First-principles data

| Compound | Space group | System | Theory | Remark | Result | experimental value |
|---|---|---|---|---|---|---|
| ruthenium iridium oxide (RuIrO4) | No. 113 | - | MACE-MPA-0 (machine-learned potential) | without LO-TO splitting | highest zone-center phonon 626 cm⁻¹ | - |
| Cd3Hg2STe4 | No. 8 | - | PET-MAD-S 1.6 (machine-learned potential) | - | bulk modulus 40 GPa | - |
| tetragonal SrTiO3 | I4/mcm | (100) surface, 11.0 Å film | GGA-PBEsol | - | electron affinity 3.76 eV | SrTiO3 (perovskite, Pm-3m): electron affinity = 4.1 eV |
| cadmium zinc sulfide (Cd3Zn2S5) | No. 8 | neutral vacant Zn site (Va_Zn) (site 2 of 2), supercell size: 30 atoms | GGA-PBE | doubtful: the moment doesn't fit the electron count, so bands are partly filled on this k-mesh | net spin moment of the cell 1.002 μB; largest spin moment on one atom 0.130 μB | - |
| Ti2Co4AgAl intermetallic | No. 65 | - | GGA-PBEsol | - | density of states within about 0.2 eV of the Fermi level 0.443 states/eV per atom | - |
| Zr2SSe3 | No. 8 | two-dimensional (2D) nanosheet, 2-layer slab | PBE0@PBE | - | electron affinity 4.47 eV | - |
| Zn5SeTe4 | R3m | (11-20) surface, 6.4 Å film | r²SCAN | - | ionization energy 5.55 eV | - |
| TaSiC2 | No. 186 | substitutional Fe impurity at the Si site (Fe_Si), sublattice concentration 1/8 | rSCAN | - | density of states within about 0.4 eV of the Fermi level 0.283 states/eV per atom; spin polarisation near the Fermi level -7.53 %; net spin moment of the cell 3.95 μB; largest spin moment on one atom 3.069 μB | - |
| titanium niobium silicide (TiNbSi4) | No. 38 | (010) face, 7.0 Å slab | r²SCAN | - | surface energy 1.93 J/m² | - |
| NbWMo2 | Cmm2 | neutral W vacancy, 36-atom cell | GGA-PBE | - | mean outward shift of the defect site's first shell of neighbours -0.017 Å; largest shift of a host atom 0.054 Å | - |
| Ag | Fm-3m | (001) surface, 12.2 Å film | SCC-DFTB (tight binding) | - | calculated band gap 0.00 eV | bulk Ag (Fm-3m): band gap = 0 eV (a metal, no gap) |
| AlCu | P4/mmm | (110) surface, 7.9 Å film | GGA-PBEsol | - | surface energy 1.27 J/m² | - |
| PbSiGe2 | Pmn21 | (100) surface, 4.2 Å film | GGA-PBE | - | work function 4.46 eV | - |
| yttrium scandium indium nitride (YSc2InN4) | No. 139 | (100) face, 7.0 Å slab | RPBE | doubtful: it includes the strain energy of another functional's geometry | surface energy 0.79 J/m² | - |
| tungsten molybdenum nitride (WMo3N2) | No. 25 | neutral interstitial C atom (C_i), supercell size: 24 atoms | GGA-PBE | - | density of states within about 0.4 eV of the Fermi level 0.527 states/eV per atom | - |
| ZnAl2 intermetallic | No. 71 | (001) face, 4.2 Å slab | PBE+D3 | - | calculated band gap 0.00 eV | - |
| monoclinic HfO2 | P21/c | - | CHGNet 0.3.0 (machine-learned potential) | - | volume 11.7 Å³ per atom | volume = 11.53 Å³/atom (diffraction) |
| 3R-copper indium oxide | - | substitutional Mg impurity at the In site (Mg_In), sublattice concentration 1/7 | GGA-PBE | - | lattice constant a 3.320 Å; lattice constant c 17.50 Å; mean distance from the doped site to its 6 nearest neighbours 2.144 Å; change in volume per atom -2.445 % | - |
| L12 ScIr3 | Pm-3m | (111) surface, 11.2 Å film | r²SCAN | - | density of states within about 0.2 eV of the Fermi level 0.942 states/eV per atom | - |
| InAl4P3As2 | Cm | (010) surface, 8.0 Å film | GGA-PBE | - | calculated smallest direct gap 1.496 eV | - |
| aluminum indium sulfide (AlIn3S6) | No. 146 | substitutional Sn impurity at the Al site (Sn_Al), sublattice concentration 1/4 | GGA-PBEsol | doubtful: the moment doesn't fit the electron count, so bands are partly filled on this k-mesh | net spin moment of the cell 0.777 μB; largest spin moment on one atom 0.120 μB | - |
| Ga2Al3PSb4 | No. 160 | - | r²SCAN | - | formation energy -0.29 eV per atom | - |
| tantalum niobium nitride (Ta2NbN3) | No. 190 | (10-10) face, 9.1 Å slab | DFT-LDA | - | calculated band gap 0.00 eV | - |
| Na2NbSbO6 | No. 146 | - | DFT-LDA | - | formation energy -2.30 eV per atom | - |
| Ga5P4As(100) surface | No. 44 | 3.9 Å slab | HSE06@PBE | - | electron affinity 3.44 eV | - |
| BaMg2Tl intermetallic | No. 225 | substitutional Zn impurity at the Tl site (Zn_Tl), sublattice concentration 1/8 | r²SCAN | - | substitution energy 0.56 eV | - |
| tungsten rhenium oxide (WReO6) | No. 65 | neutral vacant O site (Va_O) (site 2 of 6), supercell size: 24 atoms | GGA-PBEsol | - | density of states within about 0.4 eV of the Fermi level 0.327 states/eV per atom | - |
| K4ZnP2 | R-3m | - | PET-OMat-S (machine-learned potential) | - | formation energy -0.42 eV per atom | - |
| Ru4Pb4O13 | I-4m2 | neutral O vacancy (site 1 of 3), 42-atom cell, from the pure elements | GGA-PBE | doubtful: it includes the strain energy of another functional's geometry | formation energy 3.54 eV | - |
| B1 lithium bromide | - | - | r²SCAN | - | Poisson's ratio (Hill average) 0.226; longitudinal speed of sound in a polycrystal 3.930 km/s; transverse speed of sound in a polycrystal 2.338 km/s; elastic Debye temperature 280.6 K | Poisson's ratio = 0.253 (rock salt, 295 K, Hill average of single-crystal elastic constants, ultrasonic pulse), longitudinal speed of sound = 3.624 km/s (rock salt, 295 K, Hill average of single-crystal elastic constants, ultrasonic pulse), transverse speed of sound = 2.059 km/s (rock salt, 300 K, Hill average of single-crystal elastic constants, ultrasonic pulse), Debye temperature = 340 K (from measurements near half the Debye temperature) |
| rutile GeO2 | P42/mnm | (101) surface, 7.3 Å film | GGA-PBEsol | - | electron affinity 5.05 eV | - |
| Pt3Se4Te2(100) surface | No. 12 | 13.4 Å slab | GGA-PBEsol | doubtful: it includes the strain energy of another functional's geometry | surface energy 0.83 J/m² | - |